Simulation summary

compound, space group, case, experimental value, method, calculated direct band gap [eV]
HfSi4C5, I-4, -, -, DFT (LDA), 1.933
Ga2CS(11-20) slab, R3m, 7.0 Å film, -, HSE06@PBE, 1.881
Si3H, -, 2D form, -, DFT-PBE, 1.823
diaspore-type HGaO2(010) slab, -, 7.4 Å film, "HGaO2 (α, orthorhombic, Pnma): optical gap 5.27 eV (direct allowed, sol-gel film on quartz annealed at 300 C, UV-VIS absorption)", DFT-PBEsol, 2.620
ZrSnS4, P2/m, "2D form, 1 layer", -, PBE+D3(BJ), 0.914
β-TaNO, P21/c, "(010) surface, 10.1 Å film", "bulk TaNO (P21/c): smallest direct gap 2.67 eV (powder, optical)", HSE06@PBE, 1.748
Zn2SeTe(11-20) slab, P3m1, 4.1 Å film, "bulk ZnSe0.5Te0.5 (alloy, F-43m): band gap 2.12 eV", DFT (LDA), 2.881
ZnSiO3 (zinc metasilicate), C2/m, -, -, DFT-PBE, 2.898
K2PtC2(11-20) slab, P-3m1, 7.6 Å film, -, DFT-PBEsol, 0.357
antifluorite sodium oxide(111) slab, -, 12.8 Å film, -, WC, 1.763
SnMgO2, Aem2, "sheet, 1 layer", -, HSE06@PBE, 3.081
AlPO4, P21, "(001) surface, 4.5 Å film", -, HSE06@PBE, 7.358
LiCuBr2, P-4m2, -, -, hybrid DFT (HSE06), 3.522
Ga3P2As(110) slab, Cmc2_1, 3.8 Å film, -, HSE06@PBE, 2.932
magnesium metagermanate ilmenite(10-11) slab, -, 8.2 Å film, "bulk MgGeO3 (Pbca): optical gap 5.68 eV (polycrystal, 295 K, diffuse reflectance)", PBE0@PBE, 4.787
beta-gallium oxide(100) slab, -, 6.0 Å film, "bulk Ga2O3 (β, C2/m): smallest direct gap 4.9 eV (ARPES)", GLLB-SC, 4.695
Ga2SeS, R3m, "sheet, 1 layer", -, PBE+D3(BJ), 2.338
WMoSe3Te, Pmn2_1, "2D form, 2 layers", -, HSEsol, 1.388
GaAl3O6(11-20) slab, R-3, 7.3 Å film, "GaAl3O6 (alloy, R-3c): band gap 7.88 eV (film, XPS energy-loss onset)", PBE+D3(BJ), 3.004
berndtite (tin disulfide), P-3m1, "2D form, 1 layer", "bulk SnS2 (CdI2 type, P-3m1): smallest direct gap 2.88 eV (single crystal, forbidden direct transitions, optical absorption)", HSEsol, 2.648
HfTiO4 (hafnium titanate), P2_1, -, -, hybrid DFT (HSE06), 4.071
Cd2SeTe, P3m1, "(11-20) surface, 6.7 Å film", -, DFT-PBE, 1.840
SrCaPCl(110) slab, P4/mmm, 12.1 Å film, -, DFT-PBEsol, 0.576
Ga2Al3P2As3, R3m, "(11-20) surface, 7.9 Å film", -, DFT-PBE, 1.504